First-principles data

Compound	Symmetry	Theory	Result	lab value
orthorhombic silver palladium chloride (Ag2PdCl4)	No. 64	r2SCAN+rVV10	crystallographic density D_x 4.82 g/cm3; E_compound − E_competing phases 14 meV atom⁻¹; cohesive energy 2.97 eV atom⁻¹	-
trigonal Zn7Cs4Te5O24	No. 149	r2SCAN+rVV10	B_0 56 GPa	-
D019 MgCd3	P63/mmc	DFT-r2SCAN	E_form -0.06 eV atom⁻¹	formation enthalpy = -20.8 kJ/mol for MgCd3 (298 K)
NaPbSbTe3	Cc	DFT-HSE06	calculated bandgap energy 0.69 eV	-
Ga2Te3	Cc	DFT-r2SCAN	B_0 27 GPa	-
orthorhombic AlSbO3	No. 54	r2SCAN+rVV10	crystallographic density D_x 5.18 g/cm3; E_compound − E_competing phases 89 meV atom⁻¹; cohesive energy 5.34 eV atom⁻¹	-
monoclinic lead thorium oxide (Pb2Th5O12)	No. 12	DFT-PBEsol	net spin moment 0.00 μB/atom	-
orthorhombic chromium gallium boride (Cr4GaB4)	No. 71	DFT-PBE	E_form -0.42 eV atom⁻¹	-
1T-TiLiS2	No. 164	DFT-PBE	cell volume per atom 15.9 Å³ per atom	volume = 16.03 Å³/atom (diffraction)
chalcopyrite InLiTe2	No. 122	HSEsol	E_form -0.74 eV atom⁻¹	-
NiSiP	P21/c	DFT-PBE	net spin moment 0.00 μB/atom	-
pyrite IrS2	-	DFT-PBE	E_form -0.30 eV atom⁻¹	IrS2 (Pnma): formation enthalpy = -138 kJ/mol
cubic intermetallic TaMnFeBe	No. 216	DFT-r2SCAN	crystallographic density D_x 9.82 g/cm3; cohesive energy 4.85 eV atom⁻¹; DOS at the Fermi level 0.429 per eV per atom	-
hexagonal barium manganese sulfide (BaMnS3)	No. 194	r2SCAN+rVV10	crystallographic density D_x 4.38 g/cm3; cohesive energy 4.50 eV atom⁻¹	-
tetragonal potassium copper telluride (KCuTe2)	No. 119	r2SCAN+rVV10	crystallographic density D_x 5.24 g/cm3; E_compound − E_competing phases 76 meV atom⁻¹; cohesive energy 3.02 eV atom⁻¹; DOS at the Fermi level 0.22 per eV per atom	-
tetragonal indium gallium bismuth antimonide (InGa4BiSb4)	No. 82	r2SCAN+rVV10	calculated bandgap energy 0.00 eV	-